[RPBE] Si1 Zr2 (1 0 1) surface (I4/mcm), 8.2 Å thick film: WF = 3.17 eV
[GGA-PBEsol] Co1 Ge1 Pd1 Si1 (1 0 0) surface (P2₁), 14.1 Å thick film: WF = 4.70 eV
[DFT-LDA] Be3ZnO4, (010) film, about 10 Å thick (on the ordered crystal's own axes), with S for the outermost O: WF = 5.32 eV
[BLYP] K1 Ni2 Se2 (1 0 0) surface (I4/mmm), 3.9 Å thick film: WF = 3.95 eV
[PW91] Ge1 Se1, Al_Ge center in a sheet, x_Al = 5.56%: WF = 3.91 eV
[r2SCAN+rVV10] L12 AgPt₃ (1 1 1) surface, 9.1 Å thick film: WF = 5.37 eV
[AM05] Ta (0 0 1) surface (Im3̄m), 11.5 Å thick film: WF = 3.74 eV [experiment: work function = 4.15 eV (single crystal, (001) face)]
[GGA-PBE] Co1 Cu1 (112̄0) surface (P6̄m2), 4.9 Å thick film: WF = 4.12 eV
[MS2] TaS2 (R-3m), sheet, 1 layer: WF = 5.16 eV [experiment: TaS2 (P63/mmc): work function = 5.6 eV]
[DFT-LDA] FeNiB (Fmmm), (110) surface, 5.3 Å film: WF = 4.62 eV
[r²SCAN] B2 Co2 Y1 (1 0 1) surface (I4/mmm), 6.6 Å thick film: WF = 4.87 eV
[GGA-PBEsol] hR6-CaSi₂ (112̄0) surface, 7.7 Å thick film: WF = 3.57 eV
[GGA-PBEsol] As1 Bi1 Ni2 (112̄0) surface (P6̄m2), 3.8 Å thick film: WF = 4.14 eV
[PBE+D4] Bi2Te3-type In₂Te₃, nanosheet, 1 ML: WF = 5.31 eV
[rSCAN] K, (001) surface slab, thickness t ≈ 8 Å: WF = 2.24 eV
[GGA-PBEsol] Ge2 Ni1 Pd1 (1 0 0) surface (Pmn2₁), 3.5 Å thick film: WF = 4.87 eV
[DFT-LDA] ordered Sn₀.₅Ge₀.₅ (0 1 0) surface (Imm2), slab thickness 21.5 Å, H-passivated: WF = 4.04 eV
[r²SCAN] Al1 Cu1, (001) surface slab, approximately 13 Å thick, indexed in the ordered unit cell, with Ag on the outermost Cu sites: WF = 4.17 eV
[r²SCAN] Nb1 P1 S1 (0 0 1) surface (Immm), 18.0 Å thick film: WF = 5.18 eV
[GGA-PBEsol] Nb2RuPt (P4/mmm), (110) surface, 6.0 Å film: WF = 4.67 eV
[GGA-PBE] SnSiO4 (P-421m), (001) surface, 11.9 Å film: WF = 5.17 eV
[WC] Pb1 Zn1 (1 1 0) surface (Pm3̄m), 7.8 Å thick film: WF = 3.83 eV
[GGA-PBE] Al1 Bi1 Co2 (0 0 1) surface (P2₁), 15.0 Å thick film: WF = 4.03 eV
[GGA-PBEsol] Co1 Fe1 Ni1 (0 1 0) surface (Imm2), 3.5 Å thick film: WF = 4.76 eV
[GGA-PBE] NiAs-type PtBi (P63/mmc), (11-20) surface, 4.3 Å film: WF = 3.42 eV
[revPBE+D3(BJ)] Au1 Cd2 Cu1 Pb2 (1 1 0) surface (F222), 7.1 Å thick film: WF = 3.87 eV
[GGA-PBEsol] NaCl-type MgSe (1 1 0) surface, 5.8 Å thick film: WF = 4.65 eV
[GGA-PBEsol] Hf1 N1 Ti1 (1 0 0) surface (Pmn2₁), 4.7 Å thick film: WF = 3.56 eV
[GGA-PBEsol] Co2GeSi (P21), (001) surface, 4.6 Å film: WF = 4.67 eV
[r²SCAN] AuCuSn2 (P-6m2), (11-20) surface, 8.5 Å film: WF = 4.54 eV
[GGA-PBEsol] rutile-type RhO₂ (1 0 0) surface, 4.5 Å thick film: WF = 6.26 eV
[RPBE] Al2 Co1 Ru1 (0 0 1) surface (P2₁), 9.3 Å thick film: WF = 4.38 eV